Formula & Space group & System & Functional & Volume [Å³/atom] & experiment \\
\hline
rock-salt ZrN & - & under biaxial strain of -2.25% in the (001) plane & DFT (PBE) & 11.7 & unstrained ZrN (Fm-3m): volume 11.99 Å³/atom (diffraction) \\
B1 KF & - & - & rSCAN & 18.5 & volume 19.11 Å³/atom (diffraction) \\
La2PTe & P4/mmm & - & DFT (PBEsol) & 29.7 & - \\
zinc-blende GaP & F-43m & - & DFT (r2SCAN) & 20.6 & volume 20.24 Å³/atom (diffraction) \\
YTl & #166 & - & DFT-LDA & 25.3 & YTl (Pm-3m): volume 26.39 Å³/atom (diffraction) \\
Si$_{2}$GeSn & #115 & under biaxial strain of -1% in the (001) plane & GFN1-xTB (tight binding) & 24.7 & - \\
m-LaNbO$_{4}$ & - & - & DFT (PBEsol) & 13.5 & volume 13.85 Å³/atom (diffraction) \\
Cd2STe & R3m & - & PET-OMAD-S (machine-learned potential) & 29.2 & - \\
Al$_{3}$InSb$_{4}$ & #215 & - & DFT-LDA & 29.4 & - \\
MgZn$_{3}$Se$_{4}$ & #215 & - & PET-OMAD-S (machine-learned potential) & 23.3 & - \\
rock-salt LiCl & Fm-3m & - & DFT (PBEsol) & 16.2 & volume 17.00 Å³/atom (diffraction) \\
Pb$_{2}$Si & #225 & - & RPBE & 31.5 & - \\
InAl$_{3}$P$_{4}$ & #160 & - & PET-OMAD-S (machine-learned potential) & 21.6 & - \\
hcp Cd & P63/mmc & -1.5% biaxial strain in the (10-10) plane & DFT (PBEsol) & 20.4 & unstrained Cd (P63/mmc): volume 21.59 Å³/atom (diffraction) \\
half-Heusler LiZnP & - & -0.75% uniaxial strain parallel to [111] & DFT (PBEsol) & 15.2 & unstrained LiZnP (F-43m): volume 16.08 Å³/atom (diffraction) \\
α-Sn & Fd-3m & -0.5% biaxial strain in the (001) plane & DFT (PBE) & 37.1 & unstrained Sn (Fd-3m): volume 34.19 Å³/atom (diffraction) \\
CaMg$_{2}$As$_{2}$ & #164 & under biaxial strain of -0.75% in the (0001) plane & PET-MAD-S 1.6 (machine-learned potential) & 23.1 & unstrained CaMg2As2 (P-3m1): volume 23.26 Å³/atom (diffraction) \\
BaAl4 & I4/mmm & - & DFT (r2SCAN) & 23.7 & - \\
Al$_{3}$InN$_{4}$ & #8 & - & DFT (PBE) & 11.9 & - \\
WMoIrPt & #25 & - & DFT (PBEsol) & 14.8 & - \\
Lu & #194 & under biaxial strain of +3% in the (0001) plane & MACE-MPA-0 (machine-learned potential) & 30.0 & unstrained Lu (P63/mmc): volume 29.50 Å³/atom (diffraction) \\
hexagonal VB$_{2}$ & - & under 5 GPa pressure & DFT (r2SCAN) & 7.6 & VB2 (P6/mmm) at ambient pressure: volume 7.93 Å³/atom (295 K, diffraction) \\
CuAu-I GaAlAs$_{2}$ & - & - & DFT-LDA & 22.2 & - \\
Li2CN2 & I4/mmm & -3% biaxial strain in the (001) plane & DFT (PBEsol) & 11.1 & unstrained Li2CN2 (I4/mmm): volume 11.78 Å³/atom (diffraction) \\
Al & Fm-3m & at 20 GPa & DFT (r2SCAN) & 13.6 & Al (Fm-3m) at ambient pressure: volume 16.60 Å³/atom (diffraction) \\
NaCl-type RbI & - & under 4 GPa pressure & DFT (PBE) & 41.8 & RbI (Fm-3m) at ambient pressure: volume 49.21 Å³/atom (diffraction) \\
C & #227 & under biaxial strain of -1.6% in the (001) plane & PET-OMat-S (machine-learned potential) & 5.5 & unstrained C (Fd-3m): volume 5.67 Å³/atom (diffraction) \\
A7 Sb & - & under 0.5 GPa pressure & DFT (PBE) & 31.3 & Sb (R-3m) at ambient pressure: volume 29.99 Å³/atom (78 K, diffraction) \\
BaPd & Cmcm & - & vdW-DF2 & 34.3 & - \\
hcp Re & - & - & PET-MAD-S 1.6 (machine-learned potential) & 14.7 & volume 14.71 Å³/atom (diffraction) \\
HfAlB$_{4}$ & #47 & - & DFT (PBEsol) & 9.1 & - \\
Ni3P & P6322 & - & DFT (r2SCAN) & 12.1 & Ni3P (I-4): volume 10.98 Å³/atom (diffraction) \\